| crystal | symmetry | case | theory | result | observed |
|---|---|---|---|---|---|
| NaFe2Al3O9 | P-3 | - | HSE | band gap by HSE06 2.59 eV | - |
| K2SiP2 | Ibam, #72 | - | LAK | density 2.07 g/cm³; energy above competing phases -110 meV/atom | - |
| K2Li2Ge | P-3m1, #164 | - | r²SCAN | net moment 0.0 μB/atom | - |
| La2GeI2 | R-3m, #166 | - | r²SCAN | volume 39 Å³/atom | volume 37.51 Å³/atom (diffraction) |
| L10 MgIn | - | - | r²SCAN | volume 23 Å³/atom | volume 23.03 Å³/atom (diffraction) |
| KB2PO6 | Ama2, #40 | - | r²SCAN | volume 11 Å³/atom | - |
| Cs2CaSnTe4 | I-42m, #121 | - | HSE | theoretical band gap 2.0 eV | - |
| CuVO2 | C2/c, #15 | - | r²SCAN+U | volume 11 Å³/atom | - |
| CrBr2F | Immm, #71 | - | HSE | narrowing of the HSE06 gap on aligning the spins 0.37 eV; HSE06 gap with parallel spins 2.40 eV | - |
| YPd3Be | Pm-3m | - | r²SCAN | energy of formation -0.7 eV/atom | - |
| Au3Zn | P4/mbm, #127 | - | r²SCAN | shear modulus 20 GPa; Young's modulus 58 GPa | - |
| CsMoBr3 | C2/c, #15 | - | r²SCAN+U | net moment 0.0 μB/atom | - |
| Ca6PtI10 | P-3m1, #164 | - | r²SCAN | energy of formation -1.7 eV/atom | - |
| permingeatite (Cu3SbSe4) | - | - | GGA-PBE | net moment 0.0 μB/atom | - |
| Mg2CrRuO6 | R3, #146 | - | r²SCAN+U | largest atomic moment 2.37 μB; magnetisation 0.00 T; lead of parallel spins over the best other order -59 meV per magnetic atom | - |
| Lu2O3 | R-3c | no spin | r²SCAN+U | density 9.72 g/cm³ | Lu2O3 (cubic, Ia-3): density 9.481 g/cm³ |
| LiMnWCl6 | C2, #5 | - | r²SCAN+U | density 3.60 g/cm³; energy above competing phases 28 meV/atom | - |
| La2Lu2IrAu3 | Pmm2 | no spin | r²SCAN | bulk modulus 85 GPa | - |
| L21 Rh2FeSn | - | - | r²SCAN | energy of formation -0.3 eV/atom | - |
| VW4C4N | P3m1, #156 | - | r²SCAN | density 13.96 g/cm³; energy above competing phases 52 meV/atom; cohesive energy 7.54 eV/atom; states at Fermi level 0.18 per eV per atom | - |
| CuMnInSe3 | Cm, #8 | - | r²SCAN | net moment 0.0 μB/atom | - |
| Hf2Nb3BC4 | Cmcm, #63 | - | r²SCAN | density 9.77 g/cm³; energy above competing phases 24 meV/atom; cohesive energy 7.72 eV/atom; states at Fermi level 0.44 per eV per atom | - |
| Cs2Co2O5 | Cmce, #64 | - | r²SCAN | net moment 0.0 μB/atom | - |
| Li4MoTc2O12 | Pnma, #62 | - | r²SCAN | density 3.66 g/cm³; energy above competing phases 11 meV/atom; cohesive energy 5.06 eV/atom | - |
| Hf3Ni3Sb4 | I-43d, #220 | compare: mixture | LDA | volume in LDA 17.63 Å³ per atom; formation energy in LDA -0.646 eV per atom | - |
| NaAgP2S6 | C2 | - | HSE | volume 24 Å³/atom | - |
| KAlSiO4 | P31c, #159 | - | HSE | theoretical least direct gap 6.30 eV; density 2.58 g/cm³; energy above competing phases -47 meV/atom | KAlSiO4 (kalsilite, P63): density 2.619 g/cm³ (calculated from X-ray cell) |
| NaLuTe2 | R-3m, #166 | - | GGA-PBE | volume 31 Å³/atom | - |
| RbFeTe2 | F222, #22 | transition: Néel | r²SCAN+U linear response | mean-field Néel temperature by linear response 1157 K; Curie-Weiss temperature by linear response -1142 K; magnon bandwidth by linear response 140 meV; magnon speed by linear response 63.7 km/s | - |
| ZrMoF6 | Fm-3m, #225 | - | r²SCAN | volume 18 Å³/atom | - |
| P5N5Cl10 | P1, #1 | - | r²SCAN+D4 | lattice energy 110.2 kJ/mol | - |
| cadmium indium selenide | I-42m, #121 | - | r²SCAN+rVV10 | static permittivity 10 | - |